Simulation summary

rhombohedral KIO₃ (R3m, rhombohedral) was studied in DFT (PBEsol), where its electronic contribution to the dielectric constant equals 4.10.
sulvanite-type Cu₃NbS₄ was studied in vdW-DF2, where its formation energy from the elements equals -0.69 eV atom⁻¹.
Within PET-OMat (a learned potential that was trained on PBE), at its own relaxed structure and not DFT's, zinc-blende AlAs is found to have a cell volume per atom of 23.5 A^3/atom. Experimentally, it has a volume of 22.67 Å³/atom (diffraction).
Within vdW-DF3-opt2, rock-salt SnTe (remark: too near zero to be told from an imaginary frequency; without LO-TO splitting) is found to have a top zone-centre optical mode of 9 cm⁻¹. Experimentally, it has a zone-centre TO phonon of 3.2 meV (rock salt, 4 K).
Within r2SCAN0, Rb₃Ta₂AsS₁₁ (Cc, monoclinic) is found to have a formation energy from the elements of -1.04 eV atom⁻¹.
CaMn₂O₄ marokite was studied in DFT (PBE), where its Mn spin magnetic moment m_s equals 3.02 Bohr magnetons. Measurements on it find an ordered moment of 3.6 μB (orthorhombic, for Mn, 4.2 K).
Within hybrid DFT (HSE06), Ba₂TbNbO₆ (I4/m, tetragonal) is found to have a cell volume per atom of 15.1 A^3/atom. When Ba2TbNbO6 (I4/m) is measured, the volume is 15.19 Å³/atom (diffraction).
hcp Tc (P63/mmc) was studied in r2SCAN+D3, where its modulus of elasticity in shear (isotropic) equals 137 GPa, its polycrystalline Young's modulus E equals 361 GPa, its Poisson's ratio (polycrystalline average) equals 0.316, its elastic stiffness coefficient c11 equals 522 GPa, its elastic stiffness coefficient c12 equals 262 GPa and its elastic stiffness coefficient c13 equals 197 GPa. Experiment gives it a shear modulus of 124 GPa (hcp, polycrystal, 78 K), a Young's modulus of 322 GPa (hcp, polycrystal, 298 K) and a Poisson's ratio of 0.31 (hcp).